With DFT-PBE, we obtain for TaNbP2 (P4/mmm) a mass per unit volume of 8.582 g/cc, a mean NN distance of 2.531 angstrom, a cell parameter a of 3.583 angstrom, a unit-cell parameter c of 5.062 angstrom and an average P-site bond length (6 nearest neighbors) of 2.533 angstrom.
In experiments on Mo2Se3Te (alloy, P63/mmc), the optical gap is 1.42 eV (1 layer, photoluminescence peak). With PBEsol0, we obtain for Mo2Se3Te (P3m1) (-0.8% biaxial strain in the (0001) plane) a calculated band-gap energy of 1.70 eV.
Experiment gives AuCu3 (Pm-3m) a formation enthalpy of -29 kJ/mol (320 K). With DFT-PBE, we obtain for L12 AuCu3 (Pm-3m) a formation energy per atom of -0.05 eV/atom.
Calculations on MgSnN2 (P3m1) (-3% biaxial strain in the (0001) plane, other dimensions held) with DFT-PBE yield a mean NN distance of 2.033 angstrom, a minimum first-shell coordination distance d<sub>min</sub> of Sn of 1.991 angstrom and a distance from tin to the furthest atom in its first coordination sphere of 2.117 angstrom.
Calculations on Ni<sub>3</sub>Cu<sub>3</sub>Sn<sub>2</sub> (Pm) with DFT-PBE yield a minimum first-shell coordination distance d<sub>min</sub> of Sn of 2.645 angstrom and a distance from tin to the furthest atom in its first coordination sphere of 2.777 angstrom.
With DFT-PBE, we obtain for SnSi<sub>4</sub>C<sub>5</sub> (I-4m2) a θ<sub>D</sub> from elastic constants of 880.2 K.
With DFT-PBEsol, we obtain for TaNbCN (Pm) (+3% axial strain in the [100] direction) a density of states N(E) averaged over approximately E<sub>F</sub> ± 0.2 eV of 0.575 states/eV per atom, a strain energy per atom of 3.529 meV per atom and an axial stress under uniaxial loading (tensile positive) of 2.927 GPa.
Calculations on a sheet of SbAlSe2Te with r²SCAN+D3(BJ) (remark: doubtful) yield a workfunction of 5.53 eV.